Calculated properties

r2SCAN+D3(BJ) run on tetradymite-type Sb2SeTe2, +1.6% biaxial strain in the (0001) plane, other dimensions held finished: calculated band gap = 0.17 eV; vs expt.: unstrained Sb2SeTe2 (R-3m): band gap = 0.34 eV (296 K, optical transmission)
GGA-PBEsol run on Ni3Cu3In2 in R3m, #160, at 3 GPa finished: calculated band gap = 0.00 eV
HSE03 run on ordered GaP0.5Sb0.5 in R3m, #160 finished: calculated band gap = 0.00 eV
r2SCANh run on YSc4N5 in C2/m, #12 finished: calculated band gap = 0.96 eV
rev-vdW-DF2 run on TiSnNbTe6 in Cm, #8 finished: calculated band gap = 0.00 eV
GW (G0W0@PBEsol) run on ZrRuN2 in R-3m, #166 finished: calculated band gap = 0.91 eV
PBE+D3(BJ) run on rock-salt zinc monoxide, +1.6% biaxial strain in the (001) plane finished: calculated band gap = 0.66 eV; vs expt.: unstrained ZnO (P63mc): band gap = 3.37 eV (300 K)
HSE06@PBE run on ordered CdI1.5Cl0.5 in R-3m, #166, +1.6% biaxial strain in the (0001) plane finished: calculated band gap = 2.72 eV
GGA-PBEsol run on CeAgCuGe2 in I-4m2 finished: calculated band gap = 0.00 eV
r²SCAN run on Nb2Ni2GeSi3 in Pm, #6 finished: calculated band gap = 0.00 eV
GGA-PBE run on V6SiAs in Pm-3, #200, -1% uniaxial strain along [001] finished: calculated band gap = 0.00 eV
HSE run on ordered W0.5Mo0.5Se3 in Pmma, #51 finished: calculated band gap = 0.00 eV
GW (G0W0@PBE) run on cubic PbTiO3 in Pm-3m finished: calculated band gap = 3.05 eV
revPBE+D3(BJ) run on LiF2H in R-3m, #166, +2% biaxial strain in the (0001) plane finished: calculated band gap = 8.20 eV
HSE06@PBE run on CuPt-ordered In0.5Al0.5P, -4.5% biaxial strain in the (0001) plane finished: calculated band gap = 1.50 eV; vs expt.: In0.5Al0.5P (alloy, F-43m): smallest direct gap = 2.61 eV (film, 6e+17 carriers per cm³, p-type cladding layer in laser structure, photoreflectance)
r²SCAN run on Hf2Ti3NbN6 in C2/m, #12, +1% biaxial strain in the (001) plane finished: calculated band gap = 0.00 eV
LDA run on SnGe3Se4 in Pm, -1.5% uniaxial strain along [010] finished: calculated band gap = 0.20 eV
GGA-PBE run on Mg2Pb in Fm-3m, +3% uniaxial strain along [001], other dimensions held finished: calculated band gap = 0.00 eV
LDA run on PtNi5Si3 in Amm2, #38 finished: calculated band gap = 0.00 eV
GGA-PBEsol run on Ca2Hg3Ge in R-3m, #166, +3% uniaxial strain along [11-20], other dimensions held finished: calculated band gap = 0.00 eV
HSE run on SnGe4C in P21 finished: calculated band gap = 1.01 eV
r2SCAN0 run on Li2TaVO6 in C2/m, #12 finished: calculated band gap = 4.08 eV
GW (G0W0@PBE) run on SbSeBr in Pnma (remark: doubtful: the step to a band edge, which was taken from another method's bands, may not hold here) finished: calculated band gap = 1.85 eV; vs expt.: band gap = 1.92 eV (single crystal, photoconductivity spectrum)
GGA-PBE run on ordered AlSb0.75P0.25 in P-43m, #215, -1% biaxial strain in the (001) plane finished: calculated band gap = 0.89 eV